First-principles data

evGW0@r²SCAN predicts that rhombohedral ScZn<sub>3</sub>InO<sub>6</sub> (No. 160) (pressure: 2 GPa) has a calculated E<sub>g</sub>^dir of 3.315 eV.
HSEsol predicts that Na2LiBi (P63/mmc) (on the lattice of Na2LiSb) has a calculated E<sub>g</sub>^dir of 0.602 eV.
hybrid DFT (HSE06) predicts that chalcopyrite CGSe (pressure: 1 GPa) has a calculated E<sub>g</sub>^dir of 1.410 eV. As measured, CuGaSe2 (chalcopyrite, I-42d) at ambient pressure has a band gap of 1.71 eV.
hybrid DFT (HSE06) gives trigonal GeSi<sub>5</sub> (No. 156) a calculated E<sub>g</sub>^dir of 2.161 eV.
v2-sregTM predicts that orthorhombic calcium hafnium oxide (CaHfO<sub>3</sub>) (No. 74) has a calculated E<sub>g</sub>^dir of 4.283 eV.
DFT (r2SCAN) predicts that tetragonal AgMn<sub>2</sub>InTe<sub>4</sub> (No. 121) (biaxially strained by +1.5% in the (001) plane) has a calculated E<sub>g</sub>^dir of 1.559 eV.
PBE0-1/3 gives Mg3S2Se (Immm) a calculated E<sub>g</sub>^dir of 4.524 eV.
DFT (LDA) gives trigonal BaMgAu<sub>2</sub>V<sub>2</sub>O<sub>8</sub> (No. 147) (constrained to the BaMgAg<sub>2</sub>V<sub>2</sub>O<sub>8</sub> lattice) a calculated E<sub>g</sub>^dir of 2.156 eV.
rev-vdW-DF2 predicts that rhombohedral Li<sub>2</sub>MgZnH<sub>6</sub> (No. 146) (pressure: 6 GPa) has a calculated E<sub>g</sub>^dir of 3.017 eV.
hybrid DFT (HSE06) predicts that monoclinic Mg<sub>5</sub>S<sub>4</sub>Se (No. 12) has a calculated E<sub>g</sub>^dir of 3.509 eV.
hybrid DFT (HSE06) gives monoclinic AgAl<sub>2</sub>O<sub>3</sub>Cl (No. 8) a calculated E<sub>g</sub>^dir of 3.367 eV, a reciprocal of the direction-averaged inverse hole effective mass of 1.283 m_e, a polycrystalline shear modulus in the Voigt-Reuss-Hill approximation of 19.55 GPa, a modulus of elasticity (Hill average) of 53.52 GPa, a Hill-averaged Poisson ratio of 0.369 and an isotropic aggregate V<sub>P</sub> of 4.905 km s⁻¹.
hybrid DFT (HSE06) gives tetragonal RbNaZn<sub>2</sub>P<sub>2</sub> (No. 99) a calculated E<sub>g</sub>^dir of 1.289 eV.
DFT (r2SCAN) gives monoclinic sodium carbodiimide (Na<sub>2</sub>CN<sub>2</sub>) (No. 12) a calculated E<sub>g</sub>^dir of 4.043 eV.
PBE0 predicts that tetragonal Cu<sub>2</sub>CdGeTe<sub>4</sub> (No. 121) has a calculated E<sub>g</sub>^dir of 1.268 eV.
CAM-B3LYP gives orthorhombic GaAl<sub>2</sub>As<sub>3</sub> (No. 20) (constrained to the GaAl<sub>2</sub>P<sub>3</sub> lattice) a calculated E<sub>g</sub>^dir of 4.554 eV.
DFT (PBEsol) predicts that trigonal LiIrTe<sub>2</sub> (No. 164) (remark: doubtful: the gap is so narrow that the bands may be crossed or inverted) has a calculated E<sub>g</sub>^dir of 0.402 eV.
QSGW predicts that trigonal scandium oxysulphide (Sc<sub>2</sub>O<sub>2</sub>S) (No. 164) has a calculated E<sub>g</sub>^dir of 4.773 eV.
HISS predicts that ZrSn2Se6 (C2/m) has a calculated E<sub>g</sub>^dir of 1.343 eV.
hybrid DFT (HSE06) gives tetragonal zinc indium selenide (ZnIn<sub>2</sub>Se<sub>4</sub>) (No. 111) a calculated E<sub>g</sub>^dir of 1.822 eV and a reciprocal of the direction-averaged inverse hole effective mass of 0.356 m_e. Experimentally, ZnIn2Se4 (alloy, I-42m) has a smallest direct gap of 1.82 eV.
DFT (PBEsol) predicts that cubic caesium potassium antimonide (biaxially strained by -3% in the (001) plane) has a calculated E<sub>g</sub>^dir of 1.086 eV. Measurements on unstrained CsK2Sb (Fm-3m) find a band gap of 1.0 eV.
evGW@r²SCAN predicts that monoclinic Rb<sub>4</sub>HCl<sub>2</sub>Br (No. 10) (uniaxial [100] strain of +0.5%) has a calculated E<sub>g</sub>^dir of 7.168 eV.
hybrid DFT (HSE06) predicts that trigonal magnesium metaphosphate (MgP<sub>2</sub>O<sub>6</sub>) (No. 162) (constrained to the MgAs<sub>2</sub>O<sub>6</sub> lattice) has a calculated E<sub>g</sub>^dir of 5.813 eV.
DFT (PBEsol) predicts that α-strontium metasilicate (No. 15) (biaxially strained by +1.2% in the (001) plane) has a calculated E<sub>g</sub>^dir of 4.683 eV.
DFT (PBEsol) gives trigonal KSrRhF<sub>6</sub> (No. 149) a calculated E<sub>g</sub>^dir of 2.009 eV.